{"compound": "CdBeSSe", "space_group": "No. 156", "method": "MACE-MPA-0 (machine-learned potential)", "softest optical mode frequency at q = 0 (negative if unstable) [cm^-1]": 90.27}
{"compound": "InGaAlSb3", "space_group": "No. 44", "system": "(100) biaxial strain, ε = +1%", "method": "PET-OMat-S (machine-learned potential)", "softest optical mode frequency at q = 0 (negative if unstable) [cm^-1]": 43.78}
{"compound": "ordered AsGa0.5Al0.5N2", "space_group": "No. 156", "method": "r2SCAN", "softest optical mode frequency at q = 0 (negative if unstable) [cm^-1]": -27.30}
{"compound": "Ti2PtCu", "space_group": "No. 123", "method": "PET-OMat-S (machine-learned potential)", "softest optical mode frequency at q = 0 (negative if unstable) [cm^-1]": 97.39}
{"compound": "SrMgCuP2", "space_group": "P3m1", "method": "PBE", "softest optical mode frequency at q = 0 (negative if unstable) [cm^-1]": 107.0}
{"compound": "ordered Ga0.5Al0.5P", "space_group": "No. 156", "method": "SevenNet-l3i5+D3(BJ) (machine-learned potential)", "softest optical mode frequency at q = 0 (negative if unstable) [cm^-1]": 95.92}
{"compound": "ordered CuIn0.5Ga0.5O2", "space_group": "No. 10", "method": "PBEsol", "softest optical mode frequency at q = 0 (negative if unstable) [cm^-1]": 49.04}
{"compound": "zinc metasilicate (ZnSiO3)", "space_group": "No. 62", "method": "PBE", "softest optical mode frequency at q = 0 (negative if unstable) [cm^-1]": 147.6}
{"compound": "HfPtS4", "space_group": "No. 10", "method": "PBE+D3(BJ)", "softest optical mode frequency at q = 0 (negative if unstable) [cm^-1]": -83.71}
{"compound": "matlockite-type SrFCl", "system": "(001) biaxial strain, ε = -2.4%", "method": "PBEsol", "softest optical mode frequency at q = 0 (negative if unstable) [cm^-1]": 105.0, "average ε∞": 3.024, "polarization-averaged long-wavelength refractive index": 1.739, "ne − no": -0.022, "observed": "unstrained SrFCl (tetragonal, P4/nmm): refractive index 1.627 (at 589 nm, along c); unstrained SrFCl (P4/nmm): electronic permittivity 2.71 (in the basal plane)"}
{"compound": "In2GaAlSe6", "space_group": "P-6m2", "method": "PBEsol", "softest optical mode frequency at q = 0 (negative if unstable) [cm^-1]": -121.7}
{"compound": "CdAc4HgGe2", "space_group": "R-3m", "method": "PET-OMat-S (machine-learned potential)", "softest optical mode frequency at q = 0 (negative if unstable) [cm^-1]": 33.70}
{"compound": "Li2PdGa", "space_group": "F-43m", "method": "PET-MAD-S 1.6 (machine-learned potential)", "softest optical mode frequency at q = 0 (negative if unstable) [cm^-1]": 151.2}
{"compound": "lutetium orthophosphate (LuPO4)", "space_group": "No. 141", "system": "lattice fixed to that of LaPO4", "method": "r2SCAN", "softest optical mode frequency at q = 0 (negative if unstable) [cm^-1]": 74.28}
{"compound": "MoPd2NiGe2", "space_group": "P-4m2", "method": "MACE-MPA-0 (machine-learned potential)", "softest optical mode frequency at q = 0 (negative if unstable) [cm^-1]": 60.45}
{"compound": "Al6Se5S", "space_group": "No. 8", "method": "MACE-MPA-0+D3(BJ) (machine-learned potential)", "softest optical mode frequency at q = 0 (negative if unstable) [cm^-1]": 65.83}